Simulation summary

compound; symmetry; case; theory; result; experiment
CuTe2Cl; P21/c, #14; -; PBE+D3(BJ); "length of lattice vector a 8.202 Å; unit cell dimension b 4.794 Å; c lattice constant 11.98 Å; crystal density 5.659 g/cm^3; mean nearest-neighbour distance 2.440 Å; β (conventional cell) 118.1 deg"; a = 8.207, b = 4.935, c = 15.279 Å (X-ray diffraction, on the paper's own axes)
BiSbSeTe2; R3m, #160; -; PBE+D3(BJ); c44 31.34 GPa; -
Sc2InGaO6; R3, #146; cadmium-on-gallium substitution, substituted fraction x = 1/4; MACE-MPA-0+D3(BJ) (machine-learned potential); ΔE_sub 3.19 eV; -
CaBe2Ge2; P4/nmm, #129; neutral calcium self-interstitial, periodic cell with 30 atoms; LDA; D(E) averaged from about 0.4 eV below to about 0.4 eV above EF 0.158 states/eV per atom; -